CaO (calcium oxide) was studied in r2SCAN+D3, where its bulk modulus equals 121 GPa. Experiment gives CaO (Fm-3m) a bulk modulus of 111 GPa (lime, 298 K, isothermal).
Within LDA, green phase BaY$_{2}$CuO$_{5}$ is found to have a lattice constant a of 11.958 Å, a lattice constant b of 5.564 Å and a lattice constant c of 7.016 Å. Experiment gives it a = 12.181, b = 5.658, c = 7.132 Å (diffraction, on the paper's own axes).
Heusler Rh$_{2}$MnGe was studied in GGA-PBE, where its formation energy equals -0.4 eV per atom.
Within GGA-PBEsol, gamma-CuI (space group No. 216) is found to have a formation energy of -0.1 eV per atom. Measurements on it find a formation enthalpy of -67.8 kJ/mol (marshite, 298 K).
rock-salt YbS (space group No. 225) was studied in BLYP, where its bulk modulus equals 53 GPa. In experiments on YbS (Fm-3m), the bulk modulus is 72 GPa (298 K).
Within HSE06, Na6 O1 S8 Si3 (space group No. 14) is found to have a formation energy of -1.3 eV per atom.
Within HSEsol, cochromite (CoCr$_{2}$O$_{4}$) is found to have a computed band gap of 3.7 eV. In experiments on it, the band gap is 2.5 eV (single crystal, 10 K, optical conductivity onset from reflectivity).
delta-AuSn (space group No. 194) was studied in HSE06, corrected for spin-orbit coupling, where its formation energy equals -0.1 eV per atom. Measurements on it find a formation enthalpy of -31 kJ/mol (nickel arsenide structure).
Within HISS, K3Cu3Th2S7 (space group Cmcm) (on the r2SCAN structure) is found to have a computed least direct gap of 2.63 eV. As measured, it has an optical gap of 2.49 eV (at an unstated temperature, by optical spectroscopy).
sperrylite (PtAs$_{2}$) was studied in MS2, where its longitudinal speed of sound equals 5.18 km/s, its transverse speed of sound equals 3.04 km/s and its Debye temperature equals 383 K. Measurements on it find a Debye temperature of 325 K (approximate).
Within revPBE, Y$_{3}$Fe$_{5}$O$_{12}$ (yttrium iron oxide) (space group No. 230) is found to have a bulk modulus of 136 GPa. Measurements on it find a bulk modulus of 163.97 GPa (garnet, cubic, 293 K, adiabatic, from single-crystal elastic constants, ultrasonic pulse).
CuSiO$_{3}$·H$_{2}$O dioptase was studied in revPBE+D3, where its elastic constant C33 equals 153 GPa, its elastic constant C44 equals 37.7 GPa and its elastic constant C66 equals 38.2 GPa.
Within revPBE, cubic SrF$_{2}$ is found to have a highest phonon at Γ with LO-TO splitting of 354 cm⁻¹ and a LO phonon at Γ of 354 cm⁻¹. In the lab, it shows a zone-centre LO phonon of 391 cm⁻¹ (fluorite, F1u mode, infrared).
Within r2SCAN, corrected for spin-orbit coupling, A15 Nb$_{3}$Au is found to have a formation energy of -0.2 eV per atom.
Within PBE0, Ti$_{2}$GaN (titanium gallium nitride) (space group No. 194) is found to have an isotropic shear modulus of 130 GPa, an isotropic Young's modulus of 316 GPa, an isotropic Poisson's ratio of 0.211, an elastic constant C11 of 360 GPa, an elastic constant C12 of 88.8 GPa and an elastic constant C13 of 104 GPa.
Within vdW-DF2, cubic Laves phase LuAl$_{2}$ is found to have a formation energy of -0.5 eV per atom.
In4Te3 (space group Pnnm) (on the r2SCAN+rVV10 structure) was studied in PBE0, where its computed band gap equals 1.0 eV. Measurements on In4Te3 (Pnnm) find a band gap of 0.48 eV (In4Se3 type, orthorhombic, direct).
Mn2 O4 Si1 (space group No. 62) was studied in r2SCANh, where its bulk modulus equals 133 GPa. Experiment gives it a bulk modulus of 128 GPa (olivine, single crystal, 298 K, adiabatic).
Sr2PbO4-type Cd$_{2}$SnO$_{4}$ was studied in r²SCAN, where its lattice constant a equals 5.586 Å, its lattice constant b equals 9.935 Å and its lattice constant c equals 3.200 Å. In experiments on it, a = 5.546, b = 9.888, c = 3.193 Å (diffraction, on the paper's own axes).
rock-salt EuTe (space group No. 225) was studied in BEEF-vdW, where its magnetic moment equals 3.5 μB per atom.
Within r2SCANh, Ti2SnC MAX phase (space group P63/mmc) is found to have an isotropic shear modulus of 103 GPa, an isotropic Young's modulus of 251 GPa, an isotropic Poisson's ratio of 0.217, an elastic constant C11 of 289 GPa, an elastic constant C12 of 91.2 GPa and an elastic constant C13 of 70.8 GPa. In experiments on it, the shear modulus is 83.9 GPa, the Young's modulus is 207.4 GPa and the Poisson's ratio is 0.24.
Within GGA-PBE, monoclinic double perovskite Sr$_{2}$YbNbO$_{6}$ is found to have a lattice constant a of 5.828 Å, a lattice constant b of 5.886 Å, a lattice constant c of 10.086 Å and a cell angle β of 125.07 degrees. Measurements on it find a = 5.79, b = 5.817 Å (295 K, neutron powder diffraction, on the paper's own axes).
Within BLYP, Reuss's bound, as under hydrostatic pressure, BiMn$_{2}$O$_{5}$ (bismuth manganese oxide) (space group No. 55) is found to have a bulk modulus of 112 GPa. Measurements on it find a bulk modulus of 138 GPa (synchrotron powder XRD in diamond anvil cell).
Ir$_{2}$S$_{3}$ (iridium sulfide) (space group No. 60) was studied in HSE06, where its volume equals 16 Å³ per atom.